Simulation summary

NbNaS₂ (space group P6₃/mmc, hexagonal) / r²SCAN / bulk modulus 83 GPa
CoTiSc (space group P6̄2m, hexagonal) / r²SCAN / bulk modulus 118 GPa
RbCuZrS3 (space group Cmcm) / r²SCAN / bulk modulus 44 GPa
Ga₃Rh₂Sr₂ (space group C2/m, monoclinic) / r²SCAN / bulk modulus 74 GPa
ZrMn6GaGe5 (space group P-6m2) / r²SCAN / bulk modulus 138 GPa
CuCrBaAs₂ (space group I4̄m2, tetragonal) / r²SCAN / bulk modulus 59 GPa
Ba2Mn(BO3)2 (space group C2/m) / r2SCAN+U / bulk modulus 89 GPa
MnBa₂Ge₂O₇ (space group P4̄2₁m, tetragonal) / r2SCAN+U / bulk modulus 78 GPa
YSeS (space group P2₁/c, monoclinic) / r²SCAN / bulk modulus 78 GPa
SrRe2O8 (space group P-3m1) / r2SCAN+rVV10 / bulk modulus 28 GPa
Pb4O2(SO4)(OH)2 (space group P-1) / r2SCAN+rVV10 / bulk modulus 34 GPa
Ti₂Zr₂C₃ (space group C2/m, monoclinic) / r²SCAN / bulk modulus 186 GPa
ZnP2 (space group Pna21) / r²SCAN / bulk modulus 77 GPa; vs experiment: ZnP2 (P43212): bulk modulus 62.91 GPa (listed as experimental)
EuCo2Al9 (space group P6/mmm) / r²SCAN / bulk modulus 92 GPa
MnYSrSe₄ (space group P2₁/m, monoclinic) / r2SCAN+rVV10 / bulk modulus 47 GPa
RhRu₄Zr₅ (space group P4/mmm, tetragonal) / r²SCAN / bulk modulus 190 GPa